Simulation summary

Crystal  Space group  Case  Functional  Remark  Average volume per atom [A^3/atom]  experimental value
GeSi3O8  Cmmm  -  GGA-PBEsol  -  8.2  -
baddeleyite (zirconium oxide)  -  -  PET-MAD-S 1.6 (machine-learned potential)  -  11.8  volume = 11.74 Å³/atom (diffraction)
SnGeO4  P-3m1  -1% biaxial strain in the (0001) plane  rVV10  -  12.4  -
B2NAs  R3m  -  PW91  -  10.0  -
NbW2Ge3Si3  I4mm  -1% biaxial strain in the (100) plane  PET-OMAD-S (machine-learned potential)  -  14.3  -
RuPtPdNi  Pmmm  -  vdW-DF-cx  -  13.5  -
MnCoPdNi  Pmmm  -  GGA-PBEsol  -  12.0  -
Au2GaAlO4  P-3m1  -  GGA-PBE  -  12.0  -
Li4CaHgSn2  R-3m  -  r²SCAN+D3(BJ)  -  19.9  -
Ba2ZrTiO6  Fm-3m  -  SevenNet-l3i5+D3(BJ) (machine-learned potential)  -  13.9  -
V6Ni16P7  Fm-3m  -  GGA-PBE  -  11.3  -
InGaO3  Cm  -2.4% biaxial strain in the (010) plane  r2SCAN meta-GGA  -  11.7  unstrained InGaO3 (P63/mmc): volume = 11.42 Å³/atom (diffraction)
WCoGe  P3112  -  LAK  -  13.9  -
CsSnBrI2 perovskite  P4/mmm  -  GGA-PBEsol  -  43.7  -
Ba2SrTi3O9  Cmmm  -1% biaxial strain in the (001) plane  rigid-ion Morse (force field)  -  12.5  -
PbHCl  P63/mmc  -  GGA-PBEsol  doubtful  19.0  -
TiTaMo6  P4/mmm  at 3 GPa  GGA-PBE  -  15.8  -
Ir2Pt2AlAs  P4mm  -  PET-MAD-S 1.6 (machine-learned potential)  -  15.6  -
Ca2SiO4  P21/c  -1.5% uniaxial strain along [100]  rigid-ion Morse (force field)  -  13.7  unstrained Ca2SiO4 (P21/c): volume = 12.33 Å³/atom (diffraction)
LiEu4B3N6  Im-3m  -  PBE+U  -  14.7  volume = 14.62 Å³/atom (diffraction)
LaSiGeNbO8  I-4m2  -  SevenNet-l3i5 (machine-learned potential)  -  12.6  -
Co2ZrSi6  P-3m1  -  PET-OMat-S (machine-learned potential)  -  14.8  -
CdZnS2  P3m1  -  DFT-LDA  -  21.4  -
SnGeSi2O8  P2/m  -  rigid-ion Morse (force field)  -  9.5  -